Computed values

formula  symmetry  case  functional  result  experiment
rhombohedral YOF  R3̄m, rhombohedral  -  DFT (r2SCAN)  unit cell dimension a 3.797 Å; c-axis length 18.90 Å; calculated density 5.230 g/cm^3; average nearest-neighbour interatomic distance 2.314 Å  a = 3.826, c = 18.966 Å (β, rhombohedral), density 5.23 g/cm³ (rhombohedral, powder, X-ray density, X-ray diffraction)
vacancy-ordered double perovskite Cs₂TeI₆  -  -  DFT (PBEsol)  unit cell dimension a 11.61 Å; calculated density 4.904 g/cm^3; average nearest-neighbour interatomic distance 3.193 Å; distance from tellurium to the closest atom in its first coordination shell 2.932 Å; longest Te bond length in the first coordination shell 2.932 Å  a = 11.72 Å (cubic), density 4.83 g/cm³ (K2PtCl6 type, calculated from X-ray cell, X-ray powder diffraction)
MgGeN₂  P3m1, trigonal  -1.5% equibiaxial strain in (0001)  DFT (PBEsol)  unit cell dimension a 3.161 Å; c-axis length 5.408 Å; calculated density 4.434 g/cm^3; average nearest-neighbour interatomic distance 1.864 Å; distance from magnesium to the closest atom in its first coordination shell 1.973 Å; longest Mg bond length in the first coordination shell 2.146 Å  unstrained MgGeN2 (Pna21): density 4.41 g/cm³ (X-ray density, X-ray powder diffraction)
1T-PdTe₂  -  -  DFT (PBEsol)  unit cell dimension a 4.040 Å; c-axis length 5.075 Å; calculated density 8.371 g/cm^3; average nearest-neighbour interatomic distance 2.697 Å; distance from tellurium to the closest atom in its first coordination shell 2.697 Å; longest Te bond length in the first coordination shell 2.697 Å  a = 4.037, c = 5.132 Å (merenskyite), density 8.3 g/cm³ (Cd(OH)2 (C6) type, single crystal, X-ray density)
calcite-type CdCO₃  -  -  DFT (PBEsol)  unit cell dimension a 4.960 Å; c-axis length 16.18 Å; calculated density 4.984 g/cm^3; average nearest-neighbour interatomic distance 1.495 Å  a = 4.912, c = 16.199 Å (otavite), density 5.0265 g/cm³ (calcite type (otavite), 299 K, X-ray diffraction)
rock-salt SrSe  -  -  DFT (PBEsol)  unit cell dimension a 6.206 Å; calculated density 4.630 g/cm^3; average nearest-neighbour interatomic distance 3.103 Å; average distance d_avg from Se to the 6 nearest atoms 3.103 Å  a = 6.24 Å (NaCl type), density 4.54 g/cm³
CaMg₂Sb₂  P3̄m1, trigonal  -1.5% equibiaxial strain in (0001)  DFT (PBEsol)  unit cell dimension a 4.573 Å; c-axis length 7.538 Å; calculated density 4.040 g/cm^3; average nearest-neighbour interatomic distance 2.893 Å; distance from antimony to the closest atom in its first coordination shell 2.814 Å; longest Sb bond length in the first coordination shell 3.208 Å  unstrained CaMg2Sb2 (Al2CaSi2 type, P-3m1): density 3.95 g/cm³ (direct density measurement); unstrained CaMg2Sb2 (CaAl2Si2 type, trigonal, P-3m1): a = 4.66, c = 7.58 Å (literature diffraction)
YScAl₂N₄  R3̄m, rhombohedral  -  DFT (PBEsol)  unit cell dimension a 3.113 Å; c-axis length 30.04 Å; calculated density 4.820 g/cm^3; average nearest-neighbour interatomic distance 2.155 Å  -
InGaAlP₃  P3m1, trigonal  -  DFT (r2SCAN)  unit cell dimension a 3.961 Å; c-axis length 9.751 Å; calculated density 3.816 g/cm^3; average nearest-neighbour interatomic distance 2.390 Å  -
NaN₃  R3̄m, rhombohedral  under uniaxial strain of +2% in the [0001] direction  DFT (r2SCAN)  unit cell dimension a 3.560 Å; c-axis length 15.58 Å; calculated density 1.894 g/cm^3; average nearest-neighbour interatomic distance 1.509 Å; distance from sodium to the closest atom in its first coordination shell 2.497 Å; longest Na bond length in the first coordination shell 2.497 Å  unstrained NaN3 (R-3m): a = 3.646, c = 15.223 Å (diffraction); unstrained NaN3 (hexagonal, R-3m): density 1.846 g/cm³ (293 K)
LiBC  P6₃/mmc, hexagonal  under uniaxial strain of -0.5% in the [11̄00] direction  DFT (PBEsol)  unit cell dimension a 2.729 Å; c-axis length 6.943 Å; calculated density 2.200 g/cm^3; average nearest-neighbour interatomic distance 1.830 Å; distance from boron to the closest atom in its first coordination shell 1.574 Å; longest B bond length in the first coordination shell 1.580 Å  unstrained LiBC (hexagonal layered, P63/mmc): a = 2.75, c = 7.05 Å (powder, laboratory X-ray diffraction)
L11 PtCu  R-3m  -  DFT (PBEsol)  unit cell dimension a 2.696 Å; c-axis length 12.77 Å; calculated density 16.03 g/cm^3; average nearest-neighbour interatomic distance 2.637 Å  a = 2.7, c = 12.9 Å (L1_1 (rhombohedral, ordered)); PtCu (rhombohedral mineral, R-3m): density 15.63 g/cm³ (calculated from X-ray cell)
coloradoite (HgTe)  -  at 8 gigapascals  DFT (r2SCAN)  unit cell dimension a 6.278 Å; calculated density 8.810 g/cm^3; average nearest-neighbour interatomic distance 2.718 Å; distance from tellurium to the closest atom in its first coordination shell 2.718 Å; longest Te bond length in the first coordination shell 2.718 Å; relative volume change -13.07 %  HgTe (F-43m) at ambient pressure: density 8.081 g/cm³ (single crystal, 290 K); HgTe (sphalerite, F-43m) at ambient pressure: a = 6.429 Å (298 K)
4H-Ag  P6₃/mmc, hexagonal  -1.5% equibiaxial strain in (0001)  DFT (PBEsol)  unit cell dimension a 2.811 Å; c-axis length 9.555 Å; calculated density 10.96 g/cm^3; average nearest-neighbour interatomic distance 2.811 Å; distance from silver to the closest atom in its first coordination shell 2.811 Å; longest Ag bond length in the first coordination shell 2.888 Å  unstrained Ag (Fm-3m): density 10.5 g/cm³ (pure); unstrained Ag (P63/mmc): a = 2.886, c = 10 Å (diffraction)
zinc-blende ZnSe  F-43m  at 3 GPa  DFT (PBEsol)  unit cell dimension a 5.553 Å; calculated density 5.600 g/cm^3; average nearest-neighbour interatomic distance 2.404 Å; distance from zinc to the closest atom in its first coordination shell 2.404 Å; longest Zn bond length in the first coordination shell 2.404 Å; relative volume change -4.058 %  ZnSe (F-43m) at ambient pressure: density 5.27 g/cm³ (300 K); ZnSe (zinc blende, F-43m) at ambient pressure: a = 5.65 Å
LaRhGe3  I4mm  -  DFT (PBEsol)  unit cell dimension a 4.399 Å; c-axis length 10.02 Å; calculated density 7.876 g/cm^3; average nearest-neighbour interatomic distance 2.570 Å  a = 4.423 Å (single crystal, 300 K, single-crystal X-ray diffraction)
InBN₂  P4̄m2, tetragonal  -0.5% equibiaxial strain in (110)  DFT (PBEsol)  unit cell dimension a 2.917 Å; c-axis length 4.621 Å; calculated density 6.491 g/cm^3; average nearest-neighbour interatomic distance 1.772 Å; distance from indium to the closest atom in its first coordination shell 2.102 Å; longest In bond length in the first coordination shell 2.102 Å  -
B2 RuGa  -  -  DFT (PBEsol)  unit cell dimension a 2.989 Å; calculated density 10.62 g/cm^3; average nearest-neighbour interatomic distance 2.589 Å  a = 3.01 Å (CsCl type)
CaCN₂  R3̄m, rhombohedral  under uniaxial strain of +1.5% in the [0001] direction  DFT (PBEsol)  unit cell dimension a 3.632 Å; c-axis length 15.00 Å; calculated density 2.329 g/cm^3; average nearest-neighbour interatomic distance 1.539 Å; distance from calcium to the closest atom in its first coordination shell 2.449 Å; longest Ca bond length in the first coordination shell 2.449 Å  unstrained CaCN2 (R-3m): a = 3.701, c = 14.714 Å (diffraction); unstrained CaCN2 (trigonal, R-3m): density 2.29 g/cm³ (293 K)
LiF  Fm-3m  -  DFT (PBEsol)  unit cell dimension a 4.006 Å; calculated density 2.679 g/cm^3; average nearest-neighbour interatomic distance 2.003 Å  a = 4.017 Å (NaCl type), density 2.6 g/cm³ (rock-salt)
zinc-blende Si₀.₅Ge₀.₅  F4̄3m, cubic  at 2 gigapascals  DFT (PBEsol)  unit cell dimension a 5.514 Å; calculated density 3.990 g/cm^3; average nearest-neighbour interatomic distance 2.388 Å; distance from silicon to the closest atom in its first coordination shell 2.388 Å; longest Si bond length in the first coordination shell 2.388 Å; relative volume change -2.292 %  -
tetragonal BaO₂  -  -  DFT (PBEsol)  unit cell dimension a 3.773 Å; calculated density 5.849 g/cm^3; average nearest-neighbour interatomic distance 1.864 Å; distance from oxygen to the closest atom in its first coordination shell 1.478 Å; longest O bond length in the first coordination shell 1.478 Å  a = 5.351 Å (tetragonal), density 5.43 g/cm³ (tetragonal)
LiAlSi  F-43m  -  DFT (PBEsol)  unit cell dimension a 5.900 Å; calculated density 2.006 g/cm^3; average nearest-neighbour interatomic distance 2.555 Å  a = 5.922 Å (MgAgAs type)
CaMg₂Bi₂  P3̄m1, trigonal  -  DFT (PBEsol)  unit cell dimension a 4.732 Å; c-axis length 7.601 Å; calculated density 5.706 g/cm^3; average nearest-neighbour interatomic distance 2.987 Å  a = 4.724, c = 7.651 Å (173 K, diffraction), density 5.8 g/cm³ (Al2CaSi2 type, direct density measurement)